Simulation summary

| Crystal | Symmetry | System | Method | Remark | Work function [eV] | observed |
|---|---|---|---|---|---|---|
| Mo | Im-3m | (001) surface, 12.6 Å film | DFT (PBE) | - | 3.82 | work function = 4.53 eV (bcc, single crystal, (001) face) |
| beta-Ag2Te | P21/c | (001) surface, 15.2 Å film | DFT (PBEsol) | - | 4.21 | - |
| (110) bcc Au surface | - | film thickness 9.2 Å | DFT (PBEsol) | - | 5.25 | Au (fcc, Fm-3m): work function = 5.37 eV ((110) face) |
| Ta2MoWS8 | - | sheet | WC | - | 5.91 | - |
| Ag | - | (0001) film, about 12 Å thick, with Au for the outermost Ag | BLYP | doubtful | 4.68 | - |
| (110) TiNbRu2 surface | P4/mmm | film thickness 4.4 Å | DFT (PBEsol) | - | 4.10 | - |
| (110) Zr2CN surface | P4/mmm | film thickness 6.9 Å | r2SCAN meta-GGA | - | 2.77 | - |
| (100) LaNiBN surface | P4/nmm | film thickness 5.6 Å | DFT-LDA | - | 3.20 | - |
| (110) NbRu2Al surface | P4/mmm | film thickness 6.5 Å | DFT (PBE) | - | 4.63 | - |
| 1T-TaS2 | P-3m1 | sheet, 2 layers | revPBE | - | 5.04 | TaS2 (P-3m1): work function = 5.2 eV |
| (110) ScVAl2 surface | Pmmm | film thickness 9.1 Å | r2SCAN meta-GGA | - | 3.89 | - |
| (11-20) WSiC2 surface | P3m1 | film thickness 4.6 Å | DFT (PBE) | - | 4.43 | - |
| (001) Ni3Sn4 surface | C2/m | film thickness 5.0 Å | DFT (PBEsol) | - | 4.43 | - |
| YCl | R-3m | sheet, 2 layers | r2SCAN+rVV10 | - | 4.65 | - |
| (110) CsCl-type ScRu surface | - | film thickness 9.1 Å | PW91 | - | 4.05 | - |
| NaHg2 | P6/mmm | (10-10) surface, 13.5 Å film | DFT (PBE) | - | 3.80 | - |